compound	space group	case	experiment	functional	remark	result
HfZrAg8	C2/m	-	-	r²SCAN	-	shortest Zr nearest-neighbour distance 2.932 Å; longest center-to-vertex distance in the Zr coordination polyhedron 2.974 Å
Ba2Ru3O8	C2/m	-3.6% biaxial strain in (001), no Poisson relaxation	-	r²SCAN	-	average nearest-neighbor distance 2.035 Å; shortest O nearest-neighbour distance 1.927 Å; longest center-to-vertex distance in the O coordination polyhedron 2.085 Å
VFe2	I4/mmm	-	-	GGA-PBEsol	doubtful	D(E) averaged from about 0.2 eV below to about 0.2 eV above E_F 0.650 states/eV per atom; average electron speed at the Fermi level 3.643 10⁵ m/s; degree of spin polarisation around E_F 4.23 %; largest atomic spin magnetic moment 2.013 μB
hexagonal La2O3	-	shear strain of +1.5% between the [1-100] and [0001] directions	-	GGA-PBEsol	doubtful	orientationally averaged effective hole mass (harmonic average) 1.526 mₑ
BaAu4Sn	F-43m	-	-	PET-OMat-S (machine-learned potential)	-	aggregate compressional wave velocity V_P 2.634 km/s; transverse sound velocity v_t of the polycrystalline aggregate 0.697 km/s; Debye temperature Θ_D from the average sound velocity 82.87 K
CsLaGe2O6	P4/mmm	-	-	DFT-LDA	-	computed E_gap 0.00 eV
Mo3MnIr4	Cmmm	-	-	PET-OMat-S (machine-learned potential)	without LO-TO splitting	highest-frequency Γ mode without LO–TO splitting 212 cm-1
TiFe2Al	P4/mmm	-	-	MACE-MPA-0 (machine-learned potential)	-	average volume per atom 12.3 Å3/atom
MnZnF4	Pnc2	-	-	PET-OMat-S (machine-learned potential)	not the ground state	Voigt–Reuss–Hill shear modulus 26.59 GPa; E_VRH 71.98 GPa; relative total energy (P-1 phase taken as zero) -1.35 meV atom⁻¹; Poisson's ratio (Voigt–Reuss–Hill average) 0.353; aggregate compressional wave velocity V_P 5.250 km/s; transverse sound velocity v_t of the polycrystalline aggregate 2.500 km/s
MgZnO2	P3m1	uniaxial ε_[11-20] = +3%, ε_⊥ = 0	-	r²SCAN	-	average nearest-neighbor distance 1.991 Å; shortest Mg nearest-neighbour distance 1.982 Å; longest center-to-vertex distance in the Mg coordination polyhedron 2.000 Å
Hf5ZrMnZn5	Imm2	-	-	HSE	-	computed E_gap 0.00 eV
Zn5HgTe6	P1	-	-	AK13	-	m_e* 0.09 mₑ
Zr2Co3Ni	R-3m	+1.5% biaxial strain in the (10-10) plane	-	PET-OMAD-S (machine-learned potential)	-	strain energy 5.875 meV atom⁻¹; mean in-plane normal stress in the tension-positive convention 4.619 GPa
PbSn4Se5	C2/m	under biaxial strain of +2.4% in the (001) plane	-	GGA-PBEsol	-	strain energy 9.524 meV atom⁻¹; mean in-plane normal stress in the tension-positive convention 2.337 GPa
CaRuCuSi2	C2	-	-	HSE	-	D(E) averaged from about 0.4 eV below to about 0.4 eV above E_F 0.354 states/eV per atom
Rb2Na2Pb4SbAs3	Cm	under biaxial strain of -1% in the (001) plane	-	SevenNet-l3i5 (machine-learned potential)	-	average volume per atom 34.6 Å3/atom
W8Re	I4/mmm	using the Nb8Re cell parameters	-	GGA-PBEsol	-	D(E) averaged from about 0.2 eV below to about 0.2 eV above E_F 0.638 states/eV per atom; Voigt–Reuss–Hill shear modulus 118.8 GPa; E_VRH 301.5 GPa; elastic stiffness coefficient c11 383.9 GPa; elastic stiffness coefficient c12 133.9 GPa; elastic stiffness coefficient c13 131.0 GPa
HfTiGe2O8	I-4	-	-	PET-MAD-S 1.6 (machine-learned potential)	-	average volume per atom 9.9 Å3/atom
Ir8Ni	I4/mmm	-	-	r²SCAN	-	average volume per atom 13.9 Å3/atom
Fe3PtO	Pm-3m	spins parallel	-	PBEsol+SOC	-	computed E_gap 0.00 eV
Ni5CdP	P4/mmm	using the Ni5InP cell parameters	-	r²SCAN	-	bulk elastic modulus 179 GPa
PuF3	P63/m	-	PuF3 (P-3c1): formation enthalpy = -1585.7 kJ/mol (298 K)	SevenNet-0 (machine-learned potential)	-	enthalpy of formation -3.65 eV per atom
cubic SrTiO3	-	under biaxial strain of -1.2% in the (111) plane	unstrained SrTiO3 (perovskite, Pm-3m): smallest direct gap = 3.75 eV (ellipsometry)	evGW@r2SCAN	-	computed smallest valence-to-conduction band gap at the same k-point 4.598 eV
AuS2Cl	C2221	-1% strain applied along the [100] axis	-	rev-vdW-DF2	-	computed smallest valence-to-conduction band gap at the same k-point 0.973 eV
NiAg3	P4/nmm	-	-	MS2	-	magnetization M 0.14 μB/atom
PCl5	P21/c	-	-	rVV10	-	Voigt–Reuss–Hill shear modulus 2.30 GPa; E_VRH 6.36 GPa; Poisson's ratio (Voigt–Reuss–Hill average) 0.381
CuAgIn2S3Te	Cm	-	-	HSE	-	enthalpy of formation -0.51 eV per atom
tellurite (TeO2)	-	-1.6% strain applied along the [001] axis	-	r2SCAN+D3(BJ)	-	m_e* 0.51 mₑ
ZrTi2SeS5	Cm	-	-	OFR2	doubtful: it includes the strain energy of another functional's geometry	enthalpy of formation -1.50 eV per atom
WRu	Pm-3m	-	WRu (phase not stated): band gap = 0 eV (a metal, no gap)	GGA-PBEsol	-	computed E_gap 0.00 eV
AgBC4N4	P-43m	+1.6% biaxial strain in (001), no Poisson relaxation	-	HSE	-	average nearest-neighbor distance 1.313 Å; shortest N nearest-neighbour distance 1.152 Å; longest center-to-vertex distance in the N coordination polyhedron 1.152 Å
PbO2	Pnma	under biaxial strain of -0.75% in the (010) plane	-	AM05	doubtful: the average over energy may be far from the value at the Fermi level itself, and can even change the other way	D(E) averaged from about 0.4 eV below to about 0.4 eV above E_F 0.545 states/eV per atom